Simulation summary

Q: What does LDA give for Co1 Fe1 Ni1 [Imm2]?
A: The longest Co–X distance (X = first-shell neighbor) is 2.444 Å.

Task: estimate the GFN1-xTB (tight binding) result for ordered W0.5Mo0.5S2 [P-3m1] (remark: doubtful: it relaxed to a cell whose proportions differ from the given one's by over 8%).
Answer: V/N 17.3 Å³ per atom

Q: What does SevenNet-l3i5 (machine-learned potential) give for Sr2SbNbO6 [P4/mmm] (remark: without LO-TO splitting)?
A: The highest-frequency Γ mode without LO–TO splitting is 545 cm^-1.

Task: estimate the PBE result for HfSiO4 [Cmmm].
Answer: V/N 10.3 Å³ per atom
Measurements on HfSiO4 (I41/amd) find a volume of 10.73 Å³/atom (diffraction).